Computed values

HSE06+D3 gives Sn6H16O4P2 in P-1 (-0.75% biaxial strain in the (100) plane) a mean electron mass of 0.56 electron masses.
DFT (r2SCAN) gives ordered PbS0.25Se0.75 in R-3m, no. 166 a shear modulus (Hill average) of 30.08 GPa, a Young's modulus (Hill average) of 75.93 GPa, an elastic constant C11 of 91.27 GPa, an elastic constant C12 of 27.93 GPa and an elastic constant C13 of 40.67 GPa.
hybrid DFT (HSE06) gives RhAuGeS4 in Imma, no. 74 (ε_biax = -2.25% in the (100) plane) a theoretical smallest direct gap of 1.479 eV and a mean in-plane stress, positive in tension of -4.460 GPa.
vdW-DF2 predicts that AlPtCoMn in F-43m, no. 216 has a density of states within about 0.2 eV of the Fermi level of 0.206 states/eV per atom, a mean Fermi velocity of 7.805 10⁵ m/s, a spin polarisation near the Fermi level of 94.95 % and a largest spin moment on one atom of 3.460 μB.
hybrid DFT (HSE06) predicts that Hg2Be2S3Te in P4mm has a theoretical band gap of 0.00 eV.
hybrid DFT (HSE06) gives AgScSrSSe2 in Cmcm, no. 63 (remark: doubtful: it includes the strain energy of another functional's geometry) an energy of formation of -1.61 eV per atom.
vdW-DF-C09 predicts that Bi2LaO4Cl in P4/mmm, no. 123 (ε_biax = +1% in the (001) plane) has a mean electron mass of 0.27 electron masses.
DFT (r2SCAN) gives NiCo5Mo2 in Amm2, no. 38 (remark: doubtful: it includes the strain energy of another functional's geometry) an energy of formation of 0.09 eV per atom.
DFT (r2SCAN) predicts that Sn4AlLi3La2 in P-4m2, no. 115 has an energy of formation of -0.67 eV per atom.
DFT (PBEsol) gives Cu2CdSiS4 in Ama2 a volume of 19.3 Å³ per atom. In the lab, Cu2CdSiS4 (Pmn21) shows a volume of 19.24 Å³/atom (diffraction).
r2SCAN+D3(BJ) predicts that C8H6N2O2S4 in P-1, no. 2 (at 1.5 gigapascals) has a mean electron mass of 0.80 electron masses.
HSE06+D3 predicts that C3H3BrN2O3 in P2_1/m, no. 11 (ε_biax = +0.5% in the (100) plane) has a lattice constant a of 6.797 Å, a lattice constant b of 6.420 Å, a lattice constant c of 7.070 Å, a density of 2.192 g/cm³, a mean distance to the nearest neighbour of 1.270 Å and a shortest distance from O to its first shell of neighbours of 1.221 Å.
MS-PBEl predicts that Pd2PtLi in P4/mmm, no. 123 (in the MgPtPd2 lattice) has a density of states within about 0.2 eV of the Fermi level of 0.811 states/eV per atom and a mean Fermi velocity of 3.756 10⁵ m/s.
PET-MAD-S 1.6+D3(BJ) (machine-learned potential) gives Pt2HfS3Se3 in P3m1, no. 156 an elastic constant C44 of 19.64 GPa and a Poisson's ratio (Hill average) of 0.221.
DFT (PBEsol) predicts that RhPt2CoFe6 in P4mm, no. 99 has a net moment of 1.89 μB per atom.
DFT (r2SCAN) gives ordered In0.2Ga0.8P0.4As0.6 in Imm2, no. 44 a theoretical smallest direct gap of 0.945 eV.